HgPt3O6 [Cmmm] by r2SCAN => magnetization M 0.00 μB per atom
TaZn [No. 221] by r2SCAN => ρ 13.02 g/cm3, energy relative to the most stable decomposition products 322 meV/atom, cohesive energy of the solid 4.53 eV atom⁻¹, D(E_F) 0.70 per eV per atom
CsNiTiOF₅ [No. 74] by r²SCAN+U => formation energy -3.06 eV atom⁻¹
CrTiO3 [R-3] by r²SCAN+rVV10 => ρ 4.91 g/cm3, energy relative to the most stable decomposition products 24 meV/atom, cohesive energy of the solid 6.28 eV atom⁻¹
LaThSi₂ [No. 38] by r2SCAN => ρ 7.07 g/cm3, energy relative to the most stable decomposition products 45 meV/atom, cohesive energy of the solid 5.52 eV atom⁻¹, D(E_F) 0.77 per eV per atom
NOBr [No. 62] by HSE06 => calculated E_gap 2.53 eV
Cu₂Co₃O₈ [No. 12] by r2SCAN => magnetization M 0.38 μB per atom
MgFeInS₄ [No. 74] by r2SCAN => calculated E_gap 0.42 eV
La2PtSi3 [P6/mmm] by r2SCAN => lowest principal value of ρ_e-ph at 300 K from the r2SCAN functional 74.89 μΩ cm, resistivity anisotropy ρ_max/ρ_min (r2SCAN) 1.02, ρ_ph(77 K) from Ziman's formula with r2SCAN 12.38 μΩ cm, temperature coefficient of the phonon-limited resistivity at 300 K in r2SCAN 0.362 % per K, τ_Drude (300 K, r2SCAN) 7.3 fs, r2SCAN plasma frequency 2.99 eV
ThPtGe [No. 189] by r2SCAN => ρ 12.79 g/cm3, energy relative to the most stable decomposition products 202 meV/atom, cohesive energy of the solid 6.17 eV atom⁻¹, D(E_F) 0.41 per eV per atom
Li₂FeNbO₆ [No. 146] by PBE => maximum local magnetic moment 1.99 Bohr magnetons, saturation magnetization 0.00 T, min(E_non-FM) − E_FM -6.6 meV per magnetic atom
ZrRhP [No. 62] by r2SCAN => magnetization M 0.00 μB per atom
SrLaNI₂ [No. 12] by r²SCAN+rVV10 => formation energy -1.76 eV atom⁻¹
La2MoO6 [Ccce] by r²SCAN+rVV10 => mean atomic volume 14.8 Å^3/atom; vs experiment: La2MoO6 (I-42m): volume 14.85 Å³/atom (diffraction)
Ti2FeNi2Sn2 [I-42d] by PBE => formation energy -0.38 eV atom⁻¹
KSnBi [No. 186] by r²SCAN+rVV10 => formation energy -0.35 eV atom⁻¹